Q: What does DFT-PBE give for HfZr2N3 (Pmmn, #59)?
A: The density of electronic states g(E) within roughly 0.4 eV on either side of the Fermi level is 0.321 states/eV per atom.

Experimentally, YNbO4 (C2/c) has an optical gap of 4.4 eV (at an unstated temperature, from Tauc plots of transmittance, on a single crystal).
Q: What does HSE06+D3(BJ)-ATM give for YNbO4 (P21, #4)?
A: The computed minimum direct band gap is 4.384 eV.